DFT results

compound	symmetry	system	functional	remark	result	observed
TaV5Nb	P-1, No. 2	at 20 GPa	HSE06	-	computed band gap 0.00 eV	-
Mn3Si	Pm-3m, No. 221	-	PET-OMat-S (machine-learned potential)	-	formation energy -0.31 eV/atom	Mn3Si (Fm-3m): formation enthalpy -137 kJ/mol, or -0.356 eV/atom (298 K)
LiZrPdIn	P-43m	-	MACE-MPA-0 (machine-learned potential)	-	formation energy -0.46 eV/atom	-
Na3Ag3Bi2	R-3m, No. 166	-	PBEsol	-	bulk modulus 28 GPa	-
Hf2FePdP2	P-4m2, No. 115	-	TPSS	-	mean electron effective mass 0.33 m_e	-
Mg2C3	Pnnm, No. 58	at 6 GPa	HSE06+BSE	-	binding energy of the lowest direct exciton 0.674 eV; onset of strong absorption (10 per μm) 2.951 eV; reflectance at 589 nm 19.39 %; refractive index at 589 nm 2.574	-
CBrN	R3m	-	LDA	without LO-TO splitting	highest zone-center phonon frequency 2218 cm-1	CBrN (Pmmn): highest zone-centre phonon 2190 cm⁻¹ (polycrystal, 78 K, Raman)
ordered ZrAs0.25P0.75	Pm-3m, No. 221	on the lattice of Am4AsP3	PBEsol	doubtful	density of states within about 0.2 eV of the Fermi level 0.577 states/eV per atom	-
ordered Zr2Al0.5In0.5	Cm, No. 8	-	r2SCAN+rVV10	-	density of states within about 0.4 eV of the Fermi level 0.895 states/eV per atom	-
C6H6O7	P2_12_12_1, No. 19	at 2 GPa	evGW@r2SCAN	-	computed smallest direct gap 8.777 eV	-
SrScAgTe3	C2/m	-	optPBE-vdW	-	formation energy -1.11 eV/atom	-
Ge6Si5C3	Cm, No. 8	at 4 GPa	r2SCAN	-	computed band gap 0.00 eV	-
Pd2CuAuZn	Cmcm	-	PBEsol	-	elastic Debye temperature 271.4 K	-
Cd4HgZnTe6	P3m1, No. 156	+3% uniaxial strain along [0001], other dimensions held	r2SCAN	-	energy relative to the unstrained cell 6.602 meV/atom; uniaxial stress, positive in tension 2.162 GPa	-
B2NAs	Cm, No. 8	-	GFN1-xTB (tight binding)	-	volume 9.9 Å³/atom	-
Ga2Al4N3As3	P3m1	-	PET-OMAD-S (machine-learned potential)	-	elastic constant C44 26.55 GPa; Poisson's ratio (Hill average) 0.365; longitudinal speed of sound in a polycrystal 5.551 km/s; transverse speed of sound in a polycrystal 2.561 km/s; elastic Debye temperature 339.9 K	-
VS2	P6_3mc, No. 186	-	r2SCAN+D3(BJ)	-	lattice constant a 3.172 Å; lattice constant c 11.72 Å; density 3.740 g/cm³; mean distance to the nearest neighbour 2.335 Å	-
C16H11N3	P-1, No. 2	at 2 GPa	SCC-DFTB+LJ (tight binding)	-	computed smallest direct gap 2.276 eV	-
ordered SnAs0.5P0.5	Amm2, No. 38	-	PBEsol	-	density of states within about 0.4 eV of the Fermi level 0.312 states/eV per atom	-
CdB2O4	I4/m	-	MACE-MPA-0 (machine-learned potential)	-	volume 11.0 Å³/atom	-
HgCN2	P2_1/c, No. 14	at 2 GPa	optB88-vdW	doubtful	mean electron effective mass 0.84 m_e	-
Fe2NiZnC	P4/mmm, No. 123	on the lattice of Fe2NiZnN	r2SCAN	-	density of states within about 0.2 eV of the Fermi level 0.521 states/eV per atom; spin polarisation near the Fermi level -42.93 %; largest spin moment on one atom 2.340 μB	-
Au5NiP	P4/mmm, No. 123	-	HSE06	-	computed band gap 0.00 eV	-
Hf2NbFe4Ge4	Immm	no spin	LDA	-	density of states within about 0.4 eV of the Fermi level 1.021 states/eV per atom	-